Calculated properties

a learned potential, at 300 K with vibrations, on a structure that the potential relaxed and DFT didn't gives Ba5Pd6Ge6 [Im-3m] a volume at 300 K with vibrations by a learned potential of 23.81 Å³ per atom.
a learned potential, at 300 K with vibrations, on a structure that the potential relaxed and DFT didn't gives LiFe2Co2P12 [C2/m] a volume at 300 K with vibrations by a learned potential of 13.68 Å³ per atom.
a learned potential, at 300 K with vibrations, on a structure that the potential relaxed and DFT didn't predicts that MgMnB4 [Pbam] has a volume at 300 K with vibrations by a learned potential of 8.80 Å³ per atom.
a learned potential, at 300 K with vibrations, on a structure that the potential relaxed and DFT didn't gives CaCu2S2 [P-3m1] a volume at 300 K with vibrations by a learned potential of 17.50 Å³ per atom.
a learned potential, at 300 K with vibrations, on a structure that the potential relaxed and DFT didn't predicts that YC [Pnma] has a volume at 300 K with vibrations by a learned potential of 15.72 Å³ per atom.
a learned potential, at 300 K with vibrations, on a structure that the potential relaxed and DFT didn't predicts that LaRu2Si2 [I4/mmm] has a volume at 300 K with vibrations by a learned potential of 17.62 Å³ per atom.
a learned potential, at 300 K with vibrations, on a structure that the potential relaxed and DFT didn't predicts that YRhB4 [Cmmm] has a volume at 300 K with vibrations by a learned potential of 10.18 Å³ per atom.
a learned potential, at 300 K with vibrations, on a structure that the potential relaxed and DFT didn't predicts that RuPd3Al4 [Im-3m] has a volume at 300 K with vibrations by a learned potential of 13.85 Å³ per atom.
a learned potential, at 300 K with vibrations, on a structure that the potential relaxed and DFT didn't gives Mo4PdP5 [P63/mmc] a volume at 300 K with vibrations by a learned potential of 14.53 Å³ per atom.
a learned potential, at 300 K with vibrations, on a structure that the potential relaxed and DFT didn't gives Ti2WGe2 [P4/mbm] a volume at 300 K with vibrations by a learned potential of 15.52 Å³ per atom.
a learned potential, at 300 K with vibrations, on a structure that the potential relaxed and DFT didn't gives Ag2Al [Pnma] a volume at 300 K with vibrations by a learned potential of 16.47 Å³ per atom.
As measured, Cu3Sn (Pmmn) has a volume of 14.05 Å³/atom (diffraction). a learned potential, at 300 K with vibrations, on a structure that the potential relaxed and DFT didn't gives Cu3Sn [Pmmn] a volume at 300 K with vibrations by a learned potential of 14.24 Å³ per atom.